Calculated properties

Within PW91, the Al₂Si (101̄0) surface (space group P3̄m1, trigonal) (7.4 Å film) is found to have a workfunction of 4.2 eV. Within DFT-PBEsol, the sphalerite zinc telluride (110) surface (12.9 Å film) is found to have a computed min. direct gap of 1.677 eV. Experimentally, bulk ZnTe (cubic, F-43m) has a band gap of 2.28 eV (300 K, direct). Within DFT-r2SCAN, an Al-for-Si substitution (site 4 of 7) in GeSi₇ (space group Cm, monoclinic) (2.38% Al) is found to have a cell parameter a of 12.84 Å, a b-axis lattice constant of 3.874 Å, a unit-cell parameter c of 6.713 Å, an avg. dopant–NN distance (4 neighbors) of 2.432 Å and an atomic volume change ΔΩ/Ω0 of 0.556 %. Neutral Ni on the Co site (next to 6 Co, 4 Mn and 2 Ni) in Co₂MnNi (space group Pmm2, orthorhombic) (32-atom cell, from the pure elements) was studied in DFT-PBE, where its E_f equals -0.2 eV. A (110) film of TlI (about 15 Å thick, with In for the outermost Tl) was studied in HSE06@PBE, where its conduction band minimum below the vacuum level equals 3.9 eV. fluorite-type CoSi2 (space group Fm-3m) was studied in DFT-PBEsol, where its density of states within about 0.2 eV of the Fermi energy equals 0.339 states/eV per atom and its average Fermi velocity equals 7.551 10⁵ m/s. Within DFT-r2SCAN, Mo substituting for Ta in Li2TaNbO6 (space group R3) (1 in 4) (remark: doubtful) is found to have a ΔE_sub of 4.2 eV. Within SevenNet-l3i5 (machine-learned potential), InGaO3 (space group R-3) is found to have a cell volume per atom of 12 A^3/atom. In experiments on InGaO3 (P63/mmc), the volume is 11.42 Å³/atom (diffraction).